With r2SCAN, we obtain for Al3 As1 B2 P4 in R3m (remark: doubtful) a ⟨ε∞⟩ of 8.753 and a static refractive index n(0) averaged over directions of 2.959.
With vdW-DF-cx, we obtain for diindium monoxide in Pn-3m a minimum optical phonon frequency ω_min at the Γ point (imaginary modes negative) of -87.81 1/cm.
With PBE, we obtain for NbWMo6 in Pmmm (+2.4% uniaxial strain along [100]) a lattice parameter a of 3.255 Å, a unit-cell parameter b of 6.327 Å, a c-axis lattice parameter of 6.327 Å, a ρ of 10.86 g/cm³, an average distance from each atom to its closest neighbor of 2.758 Å and a shortest W–X distance (X in the first shell) of 2.768 Å.
Calculations on trimanganese tellurate in R-3 ((0001) plane strained biaxially by -1%) with MACE-MPA-0 (machine-learned potential) (remark: not the ground state) yield a volume per atom of 13 Å³ per atom. Measurements on unstrained Mn3TeO6 (R-3) find a volume of 12.11 Å³/atom (293 K, diffraction).